| Compound | Symmetry | experiment | Method | Calculated least direct gap [eV] | Calculated band gap with spin-orbit coupling [eV] | Calculated least direct gap with spin-orbit coupling [eV] |
|---|---|---|---|---|---|---|
| Sr2CuInO3S | P4/nmm, tetragonal | band gap 2.29 eV (powder, diffuse reflectance) | GW (G0W0@r²SCAN) | 2.35 | 2.33 | 2.33 |